Computed values

formula & space group & system & functional & remark & result & experiment \\
\hline
Al6Si5 & R-3c, no. 167 & -2.4% (0001) biaxial strain & DFT-HSE06 & - & calculated bandgap 0.72 eV & - \\
Pt3Ag & Cmmm, no. 65 & - & DFT (LDA) & - & formation energy from the elements -0.02 eV/atom & - \\
GaAl2N3 & P4/nmm & - & DFT-r2SCAN & - & volume 8.6 A^3/atom & - \\
AlNbO4 & I-4m2 & +1% biaxial strain in the (001) plane & DFT-r2SCAN & - & lowest q = 0 optical phonon frequency ν_opt (minus sign if imaginary) 162.1 cm-1; isotropic average of the lattice thermal conductivity tensor at room temperature 14.01 W/mK; lattice thermal conductivity κ⊥ (normal to c) at room temperature 16.39 W/mK; κph ∥ c at room temperature 9.258 W/mK; average lattice thermal conductivity of the isotopically pure crystal at room temperature 14.02 W/mK & unstrained AlNbO4 (C2/m): thermal conductivity = 2 W/(m K) (polycrystal, 90.6% dense, 298 K, laser flash with DSC heat capacity) \\
ScNb2Mn3 & P4/mmm, no. 123 & at 8 GPa & HSE12s & - & calculated bandgap 0.00 eV & - \\
Al2B2N2SbAs & Cm, no. 8 & - & optB88-vdW & doubtful: it includes the strain energy of another functional's geometry & formation energy from the elements -0.45 eV/atom & - \\
BeCdSeTe & Pmm2, no. 25 & +1% (100) biaxial strain & DFT-r2SCAN & - & lowest q = 0 optical phonon frequency ν_opt (minus sign if imaginary) 67.45 cm-1 & - \\
BaSr3H4N4 & Imm2, no. 44 & - & DFT-r2SCAN & - & lowest q = 0 optical phonon frequency ν_opt (minus sign if imaginary) 90.35 cm-1; mean electronic dielectric constant ε∞ 4.091; mean long-wavelength refractive index 2.023 & - \\
BaHfSb2 & R-3m, no. 166 & - & PET-OMat-S (machine-learned potential) & - & lowest q = 0 optical phonon frequency ν_opt (minus sign if imaginary) 73.44 cm-1 & - \\
Al2TeS4 & C2/m & - & r²SCAN+D3(BJ)-ATM+SOC & - & electron effective mass m* 0.48 m₀ & - \\
ZnCN2 & R-3m & - & vdW-DF-cx & - & volume 10.7 A^3/atom & ZnCN2 (I-42d): volume = 13.16 Å³/atom (293 K, diffraction) \\
Mn2FeSn3 & Cmmm, no. 65 & - & DFT-HSE06 & doubtful; without LO-TO splitting & ω_max(Γ) 245 cm-1 & - \\